Q: What does hybrid DFT (HSE06) give for Br2O2Sr2Zn (C2/m) (under biaxial strain of +1% in the (100) plane, other dimensions fixed)?
A: The calculated band gap Eg is 5.04 eV.

Task: estimate the optB86b-vdW result for Br4Ca2Cl2KNa (Amm2).
Answer: calculated band gap Eg 4.46 eV

Q: What does HISS+SOC give for Al2Cd3Si2Sr2Zn (C2)?
A: The calculated band gap Eg is 0.00 eV.

Task: estimate the hybrid DFT (HSE06) result for AlCu2GaTe4 (I-4).
Answer: calculated band gap Eg 1.54 eV
Experimentally, AlCu2GaTe4 (alloy, I-42d) has a band gap of 1.42 eV (nanostructure).

Q: What does hybrid DFT (HSE06) give for CuGa2Pd2Y (P-3m1)?
A: The calculated band gap Eg is 0.00 eV.

Q: What does hybrid DFT (HSE06) give for MgS2Sn (R-3m) (at 2 gigapascals)?
A: The calculated band gap Eg is 0.30 eV.

Q: What does hybrid DFT (HSE06) give for Ga4InN5 (R3m)?
A: The calculated band gap Eg is 1.80 eV.
In the lab, Ga4InN5 (alloy, P63mc) shows a band gap of 2.66 eV (film, 45 nm, band-edge photoluminescence peak).

Task: estimate the PBE0 result for AcCsSe2 (P63/mmc) (under biaxial strain of +1.6% in the (11-20) plane, other dimensions fixed).
Answer: calculated band gap Eg 3.99 eV

Q: What does DFT (LDA) give for Al4YZr (F-43m)?
A: The calculated band gap Eg is 0.00 eV.

Task: estimate the HSE12s result for Ge2Sc (Cmcm) (biaxially strained by +1% in the (001) plane).
Answer: calculated band gap Eg 0.00 eV
In experiments on unstrained Ge2Sc (Cmcm), the band gap is 0 eV (a metal, no gap).

Task: estimate the MS0 result for A15 Cr3Pt.
Answer: calculated band gap Eg 0.00 eV

Q: What does DFT (LDA) give for AgAs2LiSr2 (P-4m2) (remark: doubtful: the gap is so narrow that the bands may be crossed or inverted)?
A: The calculated band gap Eg is 0.13 eV.

Q: What does rVV10 give for As4S5 (P21) (at the lattice parameters of P4S5)?
A: The calculated band gap Eg is 1.34 eV.

Q: What does DD-RSH-CAM give for Ba4F2O3 (C2/m)?
A: The calculated band gap Eg is 6.11 eV.

Task: estimate the rev-vdW-DF2 result for C2HfN2Zr3 (Pmmm).
Answer: calculated band gap Eg 0.00 eV

Q: What does TPSSh give for h-MgO (P63/mmc)?
A: The calculated band gap Eg is 4.34 eV.
In the lab, MgO (rock-salt, Fm-3m) shows a band gap of 8.0 eV (approximate value).